How well do first-principles methods describe C5H5N5 (P21/c)?

### Volume
| source | value | notes |
|---|---|---|
| r²SCAN+rVV10 | 9.33 Å³/atom | calculated |
| expt. | 9.58 Å³/atom | 100 K, diffraction |
| expt. | 10.90 Å³/atom | 290 K, diffraction |